| formula | symmetry | case | theory | remark | result | measured |
|---|---|---|---|---|---|---|
| L12 Ru₃Nb | - | Ge_Nb, 25% Ge doping | r2SCAN+rVV10 | - | density of states within about 0.4 eV of the Fermi energy 1.040 states/eV per atom | - |
| L-Mg₂NF | - | - | DFT (r2SCAN) | - | atomic volume 10.9 A^3/atom | volume 11.00 Å³/atom (diffraction) |
| HfLi₂Br₆ | #162 | - | HSE06+D3(BJ) | - | calculated max. energy gap near E_F 4.293 eV; calculated energy gap between occupied and unoccupied states 4.293 eV | - |
| TaLi₇O₆ | #146 | Se_O (6-fold site), 1-in-24 replacement | r2SCAN+D3(BJ) | - | calculated max. energy gap near E_F 3.857 eV; calculated energy gap between occupied and unoccupied states 3.857 eV | - |
| Pd₃Mo | #166 | (11-20) slab, 4.1 Å thick layer | MEAM (force field) | - | surface energy σ 1.99 J m-2 | - |
| Cd₂MgSSe₂ | #156 | Bi_Se (next to 3 Cd and 3 Mg), 1-in-18 replacement | DFT (PBEsol) | doubtful: the moment doesn't fit the electron count, so bands are partly filled on this k-mesh | cell spin magnetic moment 0.778 μB; largest on-site spin moment 0.174 μB | - |
| CoRuSc₂ | #123 | (110) slab, 11.1 Å thick layer | DFT (PBEsol) | - | workfunction 4.01 eV | - |
| SrSbO₂Cl | #11 | (010) slab, 8.3 Å thick layer | HSEsol | - | conduction band minimum below the vacuum level 1.95 eV | - |
| manganese gallium oxide | #12 | - | DFT (PBEsol) | not the ground state; doubtful: the gap is so narrow that the bands may be inverted | reciprocal of the direction-averaged inverse hole effective mass 1.517 m0 | - |
| CrHfP | #189 | - | PET-OMat-S (machine-learned potential) | - | lowest q = 0 optical phonon frequency ν_opt (minus sign if imaginary) 106.7 cm⁻¹ | - |
| Ag₃Au₁₂Mn | #123 | Zn_Ag (site 1 of 2), 1-in-6 replacement | DFT (PBEsol) | - | lattice constant a 4.102 Å; c 15.86 Å; average bond length at the dopant site (12 nearest neighbors) 2.846 Å; per-atom volume change ΔV/V_0 -0.514 % | - |
| SnPtU | #189 | - | DFT (PBEsol) | - | density of states within about 0.2 eV of the Fermi energy 2.410 states/eV per atom; near-E_F spin polarization 72.34 %; largest on-site spin moment 2.199 μB | - |
| Ni₃PdPtFe₅ | #38 | - | EAM (force field) | - | atomic volume 11.9 A^3/atom | - |
| Nb5Al | C2/m | Ga substituting for Al, 1 in 4 | r2SCAN+D3(BJ)+SOC | - | density of states within about 0.4 eV of the Fermi energy 0.872 states/eV per atom | - |
| Pd₄La₂P₃ | #119 | - | DFT (r2SCAN) | - | ΔE_f -1.19 eV atom⁻¹ | - |
| Ag₆LaSr₂ | #191 | (10-10) slab, 14.2 Å thick layer | hybrid DFT (HSE06) | doubtful: it includes the strain energy of another functional's geometry | surface energy σ 0.68 J m-2 | - |
| Mg2Pb4S3Se3 | P1 | As substituting for S (site 2 of 3), 1 in 6 | hybrid DFT (HSE06) | - | calculated max. energy gap near E_F 0.593 eV; calculated energy gap between occupied and unoccupied states 0.000 eV | - |
| InSr₂SbO₆ | #12 | P_O (3-fold site), 1-in-18 replacement | r2SCAN+D4 | doubtful: it includes the strain energy of another functional's geometry | energy of substitution 6.72 eV | - |
| PtZrSe₄ | #12 | - | rev-vdW-DF2 | doubtful: it includes the strain energy of another functional's geometry | ΔE_f -0.83 eV atom⁻¹ | - |
| dimagnesium silicate | #164 | As_Si, 1-in-6 replacement | DFT (PBEsol) | - | cell spin magnetic moment 1 μB; largest on-site spin moment 0.255 μB | - |
| Au₄MgBa₂Si₃ | #115 | - | SOGGA | - | density of states within about 0.4 eV of the Fermi energy 0.431 states/eV per atom | - |
| IrO2 | P42/mnm | Pt substituting for Ir, 1 in 8 | PET-MAD-S 1.6 (machine-learned potential) | - | energy of substitution 1.17 eV | - |
| MgZr3Pd12 | P4/mmm | neutral Pd vacancy (site 2 of 5), 32-atom cell, from the pure elements | DFT (PBEsol) | - | defect formation enthalpy ΔH_f 2.39 eV | - |
| Nb5B2As | Fmmm | neutral B-on-As antisite, 32-atom cell | r2SCAN-L | - | density of states within about 0.4 eV of the Fermi energy 0.339 states/eV per atom | - |